Simulation summary

Experimentally, MgO (Fm-3m) has a volume of 9.34 Å³/atom (diffraction). We ran PBE+D3(BJ) on rock-salt magnesium oxide and found that its volume is 9 Å³ per atom.
We ran GGA-PBE on Ti₃TaNi₂Al₆ (P2/m, No. 10) and found that its volume is 15 Å³ per atom.
When Li₆CoAs₂ (P6̄2m, No. 189) is calculated with GGA-PBEsol, the volume is 14 Å³ per atom.
We ran GGA-PBEsol on MgGaAlO₄ (Imma, No. 74) and found that its volume is 10 Å³ per atom.
When V₆OsGe (Pm3̄, No. 200) is calculated with GGA-PBE, the volume is 14 Å³ per atom.
In experiments on TiH2 (Fm-3m), the volume is 7.25 Å³/atom (diffraction). We ran rev-vdW-DF2 on delta-TiH2 (Fm-3m) and found that its volume is 7 Å³ per atom.
We ran rigid-ion Morse (force field) on Ba₂ZrSnO₆ (P4/mmm, No. 123) (biaxially strained by +2.4% in the (001) plane) and found that its volume is 15 Å³ per atom.
When InSc3O6 (Cm) is calculated with GGA-PBE, the volume is 14 Å³ per atom.
We ran GGA-PBEsol on TaNbC₂ (P4/mmm, No. 123) (at 5 GPa) and found that its volume is 11 Å³ per atom.
When Co2Ni3Si10 (Immm) (-1.5% uniaxial strain along [100]) is calculated with r²SCAN, the volume is 13 Å³ per atom.
When SrCaRu₂O₆ (I4̄2m, No. 121) (biaxially strained by -2.4% in the (001) plane) is calculated with GGA-PBEsol, the volume is 11 Å³ per atom.
When ZnGaAlSe₄ (I4̄, No. 82) (at 2 GPa) is calculated with LAK, the volume is 24 Å³ per atom.
In experiments on BN (F-43m), the volume is 5.91 Å³/atom (diffraction). When BN (P-6m2) (started as WC type) is calculated with rev-vdW-DF2, the volume is 6 Å³ per atom.
We ran GGA-PBEsol on SnTe2 (Fd-3m) and found that its volume is 30 Å³ per atom.
Measurements on Hf (P63/mmc) find a volume of 22.38 Å³/atom (diffraction). We ran GGA-PBE on hcp hafnium and found that its volume is 23 Å³ per atom.
When TiCoTe4 (P2/m) is calculated with rVV10, the volume is 26 Å³ per atom.
We ran GGA-PBE on Ba4PbTi5O15 (P4/mmm) (+1.5% biaxial strain in the (001) plane) and found that its volume is 13 Å³ per atom.
We ran LDA on RuGe (Pm-3m) and found that its volume is 13 Å³ per atom.
We ran GFN1-xTB (tight binding) on NbW3S8 (Imm2) and found that its volume is 17 Å³ per atom.
When SrTiO3 (Pm-3m) is measured, the volume is 11.91 Å³/atom (diffraction). When cubic STO is calculated with GGA-PBE, the volume is 12 Å³ per atom.
We ran LDA on MgGeSi₂N₄ (I4̄, No. 82) and found that its volume is 11 Å³ per atom.
We ran GFN1-xTB (tight binding) on V₅CN₄ (I4/m, No. 87) and found that its volume is 8 Å³ per atom.
We ran PBE+U on GdOs₄B₄ (P4₂/n, No. 86) and found that its volume is 13 Å³ per atom.
Experiment gives unstrained TiN (Fm-3m) a volume of 9.49 Å³/atom (diffraction). When rock-salt TiN (Fm-3m) (-1% biaxial strain in the (110) plane) is calculated with GGA-PBEsol, the volume is 9 Å³ per atom.
When Li2AgSn (F-43m) at ambient pressure is measured, the volume is 17.58 Å³/atom (diffraction). We ran PBEsol+D3(BJ) on Li2AgSn (F-43m) (at 20 GPa) and found that its volume is 13 Å³ per atom.
When Ge₂Y₂Te₅ (P3̄m1, No. 164) is calculated with rev-vdW-DF2, the volume is 31 Å³ per atom.
When unstrained ZrCl4 (P2/c) is measured, the volume is 27.82 Å³/atom (diffraction). We ran PBE+D3(BJ) on ZrCl₄ (zirconium tetrachloride) (P2/c, No. 13) (biaxially strained by -2.4% in the (001) plane) and found that its volume is 27 Å³ per atom.
We ran PET-OMat-S+D3(BJ) (machine-learned potential) on Ba2HfTiO6 (P4/mmm) (at 1.5 GPa) and found that its volume is 14 Å³ per atom.
We ran vdW-DF2 on HgZnSSe (P3m1, No. 156) and found that its volume is 28 Å³ per atom.
When CSi₃ (P3m1, No. 156) is calculated with Tersoff (force field), the volume is 14 Å³ per atom.
We ran GGA-PBE on NiPdSi₂ (Pmn2₁, No. 31) and found that its volume is 14 Å³ per atom.
When MgVAsO₆ (Cm, No. 8) (at 4.5 GPa) is calculated with GGA-PBEsol, the volume is 10 Å³ per atom.